Computed values

Crystal; Space group; System; experiment; Functional; Remark; Result
inverse perovskite Ti3InN; -; uniaxial [001] strain of +4.5%; -; r2SCAN; without LO-TO splitting; ω_max(Γ) 614 1/cm
Au2B2STe2Se; C2; -; -; r2SCAN; doubtful; "orientationally averaged electronic relative permittivity εr,∞ 11.81; static refractive index n(0) averaged over directions 3.437"
LaGa6Al; P4/mmm; -; -; BEEF-vdW; -; computed bandgap energy 0.00 eV
LaCaPtAl; R3m; -; -; HSE06; doubtful; average Fermi velocity 2.492 10⁵ m/s
BaSrSeTe; R3m; -; -; PBEsol; without LO-TO splitting; ω_max(Γ) 141 1/cm
Ag4Al3; Immm; -1% biaxial strain in the (001) plane; -; EAM (force field); doubtful: it relaxed to a cell whose proportions differ from the given one's by over 8%; "E(ε) − E(0) 1.652 meV/atom; mean in-plane normal stress in the tension-positive convention -1.605 GPa"
Bi4Se3O4; Amm2; -1.2% biaxial strain in the (010) plane; -; r2SCAN; -; cell volume per atom 19.5 Å3/atom
Hf2ZrAu3Ag3Zn3; Imm2; -; -; LDA; -; DOS within ~0.4 eV of EF 0.397 states/eV per atom
CdTiTa; P4/nmm; -; -; MACE-MPA-0 (machine-learned potential); -; "Hill shear modulus 28.55 GPa; polycrystalline Young's modulus (Hill) 77.64 GPa; elastic modulus C11 119.8 GPa; elastic modulus C12 90.01 GPa; elastic modulus C13 84.23 GPa; elastic modulus C33 92.49 GPa"
Si5C3; R3m; +2% strain along [0001], no Poisson relaxation; -; rMS-RPBEl; -; DOS within ~0.2 eV of EF 0.165 states/eV per atom
Ga2TeS; P-3m1; -; -; LDA; without LO-TO splitting; ω_max(Γ) 318 1/cm
Sr2AuAl; R3m; on the lattice of Sr2PdAl; -; r2SCAN; -; bulk resistivity at room temperature 41.4 μΩ·cm
LaYTl2S4; P2/m; +2.4% equibiaxial strain in (001); -; r2SCAN; without LO-TO splitting; ω_max(Γ) 259 1/cm
Sr2Pd2Ag; Immm; +2.25% shear strain between [010] and [100]; -; HSE06; -; computed bandgap energy 0.00 eV
Y2InGaN4; Amm2; -; -; r2SCAN+D3(BJ); -; ΔEf -0.94 eV per atom
KAgF2; P63/mmc; -1.5% equibiaxial strain in (11-20); -; vdW-DF-cx; -; cell volume per atom 16.5 Å3/atom
GeSnS3Te; P3m1; -; -; HSE06+D3(BJ); -; DOS within ~0.2 eV of EF 0.197 states/eV per atom
VPdSi2; P4/mmm; -; -; HSE06; -; computed bandgap energy 0.00 eV
Ti2NSb; P63/mmc; -; -; LDA; -; cell volume per atom 13.8 Å3/atom
GeSi3; P-4m2; -; -; r2SCAN; -; "a 3.884 Å; cell length c 5.486 Å; mass per unit volume 3.148 g cm⁻³; mean nearest-neighbor separation 2.369 Å; smallest first-neighbour distance of germanium 2.394 Å; maximum first-shell bond length around germanium 2.394 Å"
Rb2Na2SeTe; P4mm; -; -; PET-OMat-S (machine-learned potential); -; bulk modulus 17 GPa
orthorhombic SiS2; -; -; volume 24.65 Å³/atom (diffraction); PET-OMat-S+D3(BJ) (machine-learned potential); -; cell volume per atom 23.8 Å3/atom
CdHg5Te6; P31m; -; -; PBEsol; -; "speed of sound (shear waves, polycrystal) 1.341 km s⁻¹; Debye temperature from elastic constants 138.0 K"
Pd2Ge; P4/nmm; -; -; MS0; -; cell volume per atom 15.1 Å3/atom